* Co7Pt3 [C2/m]: r2SCAN meta-GGA bulk modulus B0 212 GPa
* brownmillerite Sr2In2O5: HSE06, on the structure from r²SCANh electronic contribution to the relative permittivity at the HSE06 level 3.61
* kesterite-type Ag2ZnGeS4 (101): r2SCAN meta-GGA E_surf 0.4 J/m²
* monoclinic Sc2O3: Boltzmann equation in r²SCAN relative coherence contribution to the lattice thermal conductivity at 300 K (BTE, r2SCAN) 13.76 %, ratio of κL in the most conductive direction to that in the least conductive at 300 K (Boltzmann transport, r²SCAN) 1.53, 300 K lattice thermal conductivity (LTC) in the lowest-κ direction from r2SCAN Boltzmann transport calculations 5.10 W m-1 K-1, average phonon linewidth-to-frequency ratio at 300 K from the Boltzmann transport equation with r2SCAN 3.03 %, r2SCAN direction-averaged lattice thermal conductivity κL at 300 K 6.05 W m-1 K-1; vs experiment: Sc2O3 (Ia-3): thermal conductivity = 16.5 W/(m K) (295 K)
* Ba2TaS4 [I4/mmm]: r²SCAN+rVV10 spin polarization P of the electric current (P < 0 for minority spin) 0.00 %, r.m.s. velocity on the Fermi surface 5.05 10⁵ m/s, smallest principal plasma frequency 0.29 eV, ρ × λ 40.6 10⁻¹⁶ Ω m², resistivity times electron mean free path along the axis where the product is smallest 27.2 10⁻¹⁶ Ω m², plasma frequency along the a axis 3.19 eV
* Ca3Ge2O7 [Cmc2_1, orthorhombic]: r2SCAN meta-GGA volume per atom 11 Å^3/atom
* Ba5SbI4 [I4/m]: G0W0 from r²SCAN Fermi-level band narrowing in r2SCAN-based single-shot GW 1 %, occupied quasiparticle bandwidth from one-shot GW on r2SCAN 1.01 eV, quasiparticle renormalization factor Z at EF from G₀W₀ on top of r²SCAN 0.69
* Ta2S9 [P-1, triclinic]: HSE06 hybrid DFT calculated minimum direct band gap 1.75 eV
* CaCu2O4 [I4_1/a, tetragonal], temperature: 300, mass of: Ca, mass: 300.0: Boltzmann equation in r²SCAN, with Ca's mass set to 300 relative coherence contribution to the lattice thermal conductivity at 300 K (BTE, r2SCAN, one element's mass changed) 2.39 %, four-phonon contribution to the total scattering rate of heat-carrying phonons at 300 K with one element's mass modified (BTE, r2SCAN) 4.7 %, phonon mean free path at 50% cumulative lattice thermal conductivity at 300 K (BTE, r2SCAN, one element's mass changed) 176.1 nm, κL along a at 300 K (BTE, r2SCAN, one element's mass modified) 9.65 W m-1 K-1, b-direction κph at 300 K from the Peierls–Boltzmann equation at the r²SCAN level, with one element assigned a different atomic mass 9.65 W m-1 K-1, c-axis lattice thermal conductivity at 300 K from the Boltzmann transport equation in r2SCAN with the atomic mass of one element altered 12.01 W m-1 K-1
* Fe7Ti5O18 [P1, triclinic]: r²SCAN+U minimum optical vibrational frequency 114 cm^-1
* YInTe3 [Ama2]: r2SCAN meta-GGA formation energy per atom -1.1 eV/atom
* ZnTe [F-43m, cubic]: r²SCAN+rVV10 lattice thermal conductivity κa at 300 K from r2SCAN BTE calculations 20.51 W m-1 K-1, κ_lat,b (300 K, BTE, r2SCAN) 20.51 W m-1 K-1, c-axis lattice thermal conductivity at 300 K from the Boltzmann transport equation with r2SCAN 20.51 W m-1 K-1, phonon mean free path at 50% cumulative lattice thermal conductivity at 300 K (BTE, r2SCAN) 466.6 nm, isotope-pure κph at T = 300 K, averaged over directions (BTE, r2SCAN) 21.43 W m-1 K-1, relative weight of four-phonon processes in the scattering of heat-conducting phonons at 300 K (r2SCAN Boltzmann transport) 26.6 %; vs experiment: thermal conductivity = 0.18 W/(cm K) (300 K, lattice part)